DFT results

| Formula | Space group | System | observed | Functional | Cell volume per atom [A^3/atom] |
|---|---|---|---|---|---|
| rock-salt titanium carbide | - | - | volume 10.13 Å³/atom (diffraction) | r2SCAN | 10.1 |
| C15 TaV2 | Fd-3m | +1% biaxial strain in the (001) plane | unstrained TaV2 (Fd-3m): volume 15.29 Å³/atom (diffraction) | PET-OMAD-S (machine-learned potential) | 14.7 |
| beta-Li3N | P63/mmc | -3% uniaxial strain along [1-100] | unstrained Li3N (P6/mmm): volume 11.36 Å³/atom (diffraction) | PBE+D4 | 8.3 |
| Li2 Na1 Sb1 | Fm-3m | - | - | PBEsol | 19.4 |
| zinc-blende indium phosphide | - | -1% uniaxial strain along [111] | unstrained InP (F-43m): volume 25.41 Å³/atom (diffraction) | GFN1-xTB (tight binding) | 26.5 |
| rock-salt TlCl | Fm-3m | - | TlCl (Pm-3m): volume 29.68 Å³/atom (diffraction) | PET-OMAD-S (machine-learned potential) | 31.7 |
| C2 Hf1 Si1 | P-4m2 | -0.75% biaxial strain in the (001) plane | - | LAK | 13.1 |
| 3C-silicon carbide | - | -1% uniaxial strain along [110] | unstrained SiC (F-43m): volume 10.35 Å³/atom (diffraction) | LDA | 10.0 |
| zinc-blende cadmium telluride | F-43m | - | volume 34.01 Å³/atom (diffraction) | r2SCAN | 35.3 |
| B6 Nb2 Zr1 | R-3m | - | - | PBEsol | 9.4 |
| ordered W0.5Mo0.5N | P-6m2 | - | - | PBE | 10.3 |
| sodium | P6_3/mmc | - | volume 37.81 Å³/atom (5 K, diffraction) | PET-OMAD-S (machine-learned potential) | 36.4 |